DFT results

Crystal	Symmetry	Theory	Result	measured
post-perovskite sodium magnesium fluoride	-	DFT (r2SCAN)	formation enthalpy -3.48 eV per atom	NaMgF3 (Pnma): formation enthalpy -1702 kJ/mol, or -3.527 eV/atom (powder, 298 K, precipitation calorimetry)
KTa₂O₅	Cmmm, orthorhombic	r2SCAN+rVV10	formation enthalpy -2.92 eV per atom	-
MgAl₂Ge₂O₈	Cmce, orthorhombic	DFT (r2SCAN)	formation enthalpy -2.56 eV per atom	-
Zn2Pt3O8	P4332	DFT (r2SCAN)	calculated Eg (direct) 1.15 eV	-